Y2Co3Al [R-3m]; HSE06 (remark: without LO-TO splitting); top zone-centre optical mode: 379 cm^-1
MgPd2In [Fm-3m], on the lattice of TiPd2In; HSE06; DOS near EF (about ±0.2 eV): 0.307 states/eV per atom; mean Fermi speed: 11.71 10⁵ m/s
ordered MoGe0.5Si1.5 [Amm2]; r2SCAN+SOC; V/N: 13.8 Å3/atom
ordered Mg0.5Zn0.5 [Cmmm]; PBEsol; bulk resistivity at room temperature: 7.9 uOhm cm [lab value: Mg0.5Zn0.5 (phase not stated): resistivity 35.088 μΩ cm (polycrystal, 313 K, electrical conductivity, deformed sample)]
NiSn2 [R-3m], constrained to the AuSn2 lattice; PBEsol; DOS near EF (about ±0.2 eV): 0.539 states/eV per atom
InGaAlAs3 [Cm]; SCAN (remark: doubtful: it includes the strain energy of another functional's geometry); enthalpy of formation: -0.42 eV atom⁻¹
Zr2Ir3Cd2 [R-3m], uniaxial strain ∥ [1-100]: +2.4%; PET-OMat-S (machine-learned potential) (remark: without LO-TO splitting); top zone-centre optical mode: 191 cm^-1
ordered Ge1.5Si1.5C [Pmm2]; PBEsol; lowest optical-branch frequency at the BZ center (negative for an imaginary mode): 81.63 cm^-1
BaTiP2S8 [P-3], +4.5% biaxial strain in the (0001) plane; r2SCAN (remark: without LO-TO splitting); top zone-centre optical mode: 606 cm^-1
MgAuGa [F-43m]; LDA; V/N: 19.0 Å3/atom [lab value: MgAuGa (P-62m): volume 17.62 Å³/atom (296 K, diffraction)]
SbBiTeSe2 [Cm]; LDA (remark: doubtful: it includes the strain energy of another functional's geometry); enthalpy of formation: -0.22 eV atom⁻¹
VRuIrGa [F-43m]; HSE06; bulk modulus B: 272 GPa